GFN1-xTB (tight binding) predicts that trigonal Sn₇Ge₄Pb (P3m1, No. 156) has a volume of 30.8 Å3/atom. Experimentally, EuMg5 (P63/mmc) has a volume of 28.07 Å³/atom (diffraction). hybrid DFT (HSE06) gives cubic EuMg₅ (F4̄3m, No. 216) a volume of 27.0 Å3/atom. hybrid DFT (HSE06) gives trigonal Pt₂Pb₃ (P3̄m1, No. 164) a volume of 24.2 Å3/atom. As measured, HgSe (F-43m) has a volume of 28.07 Å³/atom (diffraction). WC predicts that tiemannite (HgSe) has a volume of 29.1 Å3/atom. PET-OMAD-S (machine-learned potential) predicts that monoclinic BaNa₂GeSSe₃ (Cm, No. 8) has a volume of 25.7 Å3/atom. MACE-MPA-0 (machine-learned potential) predicts that B2 CoSi (ε_biax = -1.5% in the (001) plane) has a volume of 10.4 Å3/atom. DFT (PBEsol) gives NaYAg2Cl6 (R3) (at 6 GPa) (remark: doubtful: it relaxed to a cell whose proportions differ from the given one's by over 8%) a volume of 21.3 Å3/atom. DFT (PBEsol) gives PdNiGe2 (P21/m) (-3.6% uniaxial strain along [001]) a volume of 14.4 Å3/atom. DFT (r2SCAN) gives monoclinic Zr₄HfTaMo₂C₈ (C2/m, No. 12) (ε_biax = -2% in the (001) plane) a volume of 11.6 Å3/atom. DFT (r2SCAN) gives orthorhombic Na₂MgIBr₃ (Immm, No. 71) (1.5 GPa) a volume of 30.4 Å3/atom. SevenNet-l3i5 (machine-learned potential) gives PtCu5Al4 (P3m1) (-2.4% biaxial strain in the (0001) plane) a volume of 13.5 Å3/atom. DFT (r2SCAN) predicts that Mn4GaC2As (P-6m2) (no spin) has a volume of 10.8 Å3/atom. r2SCAN+D3(BJ) gives Hf2ZrNbS8 (P3m1) (at 4 GPa) a volume of 19.9 Å3/atom. SevenNet-l3i5+D3(BJ) (machine-learned potential) predicts that Br3F (Cmc21) (at 6 GPa) has a volume of 21.0 Å3/atom. hybrid DFT (HSE06) gives tetragonal Ca₄Au₃Sb (I4/mmm, No. 139) a volume of 25.3 Å3/atom. DFT (r2SCAN) gives monoclinic Be₂ZnCd₂SSe₄ (Cm, No. 8) (ordered, space group Cm, 67% unlike pairs) a volume of 21.8 Å3/atom. Measurements on ScZn (Pm-3m) find a volume of 18.80 Å³/atom (diffraction). CHGNet 0.3.0 (machine-learned potential) gives B2 ScZn a volume of 18.7 Å3/atom. SevenNet-l3i5+D3(BJ) (machine-learned potential) predicts that monoclinic In₄AlPAs₄ (Cm, No. 8) (ε_biax = +2% in the (001) plane) has a volume of 27.2 Å3/atom. PET-OMat-S (machine-learned potential) gives rhombohedral Pb₃ZnSTe₃ (R3m, No. 160) a volume of 37.9 Å3/atom. rev-vdW-DF2 gives trigonal Sn₂PtTe₆ (P3̄m1, No. 164) (ε_biax = -2.4% in the (101̄0) plane) a volume of 28.3 Å3/atom. DFT (LDA) gives tetragonal Ni₉ZnBi₂ (P4/mmm, No. 123) a volume of 12.2 Å3/atom. DFT (PBEsol) predicts that orthorhombic CdHg₄S₂Se₃ (Imm2, No. 44) has a volume of 27.3 Å3/atom. BEEF-vdW predicts that orthorhombic Co₂Ni₃Al₃ (Amm2, No. 38) has a volume of 11.7 Å3/atom. BEEF-vdW gives tetragonal NpSi₃ (P4/mmm, No. 123) a volume of 16.3 Å3/atom.